Within MS-B86bl, HfSnZnN [Cmcm] is found to have a calculated band gap of 0.00 eV.
Within HSE06, Cu2ZnGeTe4 [Aem2] is found to have a calculated band gap of 0.00 eV.
Within r2SCAN, In₂Si₂O₇ [P2₁/m] is found to have a calculated minimum direct band gap of 3.277 eV.
PbInAlF₆ [P312] was studied in rMS-RPBEl (remark: doubtful: it relaxed to a cell whose proportions differ from the given one's by over 8%), where its formation energy from the elements equals -2.51 eV per atom.
Cs2NaYbF6 [Fm-3m] was studied in PBEsol, where its ν (Hill average) equals 0.270, its longitudinal sound velocity v_l (polycrystalline) equals 3.486 km s⁻¹, its S-wave velocity of the polycrystalline material equals 1.956 km s⁻¹ and its θ_D^el equals 248.3 K.
Within r²SCAN+rVV10+SOC, Zr₄Ta₄TeSe₃ [I4mm] is found to have a formation energy from the elements of -0.84 eV per atom.
Ruddlesden–Popper Sr₄Ti₃O₁₀ (pressurized to 12 GPa) was studied in r2SCAN, where its a-axis length equals 3.829 angstrom, its cell parameter along the c axis equals 27.60 angstrom, its ρ_calc equals 5.368 g/cm3, its ⟨d_NN⟩ equals 2.066 angstrom, its shortest Sr–X distance (X in the first shell) equals 2.389 angstrom and its largest Sr–ligand distance in the first coordination shell equals 2.723 angstrom. When Sr4Ti3O10 (Ruddlesden-Popper n=3, I4/mmm) at ambient pressure is measured, a = 3.9 Å.
Within HSE06, Ti₄CoAl₃ [Cm] is found to have a D(E) averaged from about 0.2 eV below to about 0.2 eV above E_F of 0.519 states/eV per atom.
Co4N [Pm-3m] (at 4 GPa) was studied in vdW-DF2, where its net spin moment equals 1.25 μ_B/atom.
Within SevenNet-l3i5 (machine-learned potential), Ca₂OF₂ [P3̄m1] is found to have a mean atomic volume of 14.0 Å³/atom.
La₂Ni₄InSi₃ [P4̄m2] was studied in LAK, where its D(E) averaged from about 0.2 eV below to about 0.2 eV above E_F equals 0.648 states/eV per atom.
Within rev-vdW-DF2, La₂Cu₂O₅ [Pbam] is found to have a D(E) averaged from about 0.4 eV below to about 0.4 eV above E_F of 0.242 states/eV per atom.
Within r2SCAN, Li8Sn [I4/mmm] is found to have a formation energy from the elements of -0.18 eV per atom.
Within HSE06, monoclinic BaBiO3 [C2/m] (at 12 GPa) is found to have an a-axis length of 10.31 angstrom, a lattice constant b of 5.944 angstrom, a cell parameter along the c axis of 6.059 angstrom, a ρ_calc of 8.663 g/cm3, a ⟨d_NN⟩ of 2.186 angstrom and a shortest Bi–X distance (X in the first shell) of 2.063 angstrom. In the lab, BaBiO3 (monoclinic distorted perovskite, C2/m) shows a = 6.182, b = 6.136, c = 8.663 Å (ceramic, 300 K, X-ray powder diffraction, on the paper's own axes). In the lab, BaBiO3 (orthorhombic) at ambient pressure shows a density of 7.88 g/cm³.
2H-NbSe₂ [P6₃/mmc] was studied in RPA@r²SCAN (remark: doubtful: a label or description may not fit the structure that was computed), where its E − E_1T equals -36.27 meV per atom.
Within r2SCAN, Ce2Co2SnGeH2 [P4mm] is found to have a formation energy from the elements of -0.50 eV per atom.